First-principles data

Task: estimate the DFT (r2SCAN) result for the B8GaNi9 (023) surface in Cmcm, No. 63 (treated as non-magnetic).
Answer: surface energy γ 2.15 J m-2

Task: estimate the DFT (r2SCAN) result for B3C2Pu2 in Cmmm, No. 65.
Answer: formation enthalpy -0.45 eV per atom

Q: What does hybrid DFT (HSE06) give for Hg(OH)F in P212121?
A: The calculated band-gap energy is 2.71 eV.

Experimentally, HfO2 (phase not stated) has an electron affinity of 2.7 eV.
Q: What does r²SCAN+rVV10 give for the ferroelectric orthorhombic HfO2 (210) surface (remark: about 0.8 eV more on a face of like energy)?
A: The E_vac − E_CBM (semilocal DFT) is 2.12 eV and the depth of the valence band maximum below the vacuum level in semilocal DFT is 7.05 eV.

Q: What does DFT (r2SCAN) give for H_i in NZn3Zr3 in Fd-3m, No. 227?
A: The binding energy of a single interstitial H atom is 0.71 eV, the ΔV_rel(H_i) is 0.2 Å^3 and the net spin moment change of the simulation cell after inserting one hydrogen atom is 0.00 μ_B.

Task: estimate the DFT (r2SCAN) result for FeNd3O6 in Cmc2_1, No. 36.
Answer: rigidity modulus 55 GPa and Young's modulus 145 GPa

Q: What does DD-r²SCANH with spin-orbit coupling give for GaO6Sc3 in R-3, No. 148?
A: The calculated band-gap energy is 7.30 eV.

Task: estimate the RPBE result for the Ca2CdPd2 (001) surface in Immm, No. 71.
Answer: RPBE ΔE_ads(*N) 0.83 eV

Q: What does DFT-PBEsol give for chalcopyrite BCuSe2?
A: The calculated density is 5.83 g/cc and the energy above the lowest-energy combination of other phases is 32 meV atom⁻¹.

Q: What does r²SCAN+rVV10 give for the F7K3Mg2 (001) surface in I4/mmm, No. 139?
A: The surface energy γ is 0.31 J m-2.

In experiments on MoO3 (P21/c), the volume is 13.34 Å³/atom (diffraction).
Q: What does DFT (r2SCAN) give for beta′-MoO3 in P21/c?
A: The V/N is 13.4 Å3/atom.

Task: estimate the r²SCAN+rVV10 result for KTe10Ti5 in P-1, No. 2 (remark: the magnetic order is undecided).
Answer: highest magnetic moment on any atom 0.30 μ_B, saturation magnetisation μ_0M_s 0.03 T, absolute value of the spin polarization at E_F 55 % and lowest energy among non-FM spin configurations, referenced to FM 0.0 meV per magnetic atom

Q: What does r²SCAN+rVV10 give for Mg4O5V in I4/m, No. 87?
A: The V/N is 9.4 Å3/atom.

Q: What does DFT (r2SCAN) give for ordered Mg0.25Cd0.25Zn0.5Te in I-4, No. 82?
A: The high-frequency dielectric constant ε_∞ (r2SCAN) is 6.91.

Task: estimate the r²SCAN+rVV10 result for AsSb3Te3 in R3m, No. 160.
Answer: rigidity modulus 26 GPa and Young's modulus 64 GPa

Task: estimate the r²SCAN+rVV10 result for the (101) surface of ZnGaAlS4 in I-4 (remark: may be polar).
Answer: surface energy γ 0.80 J m-2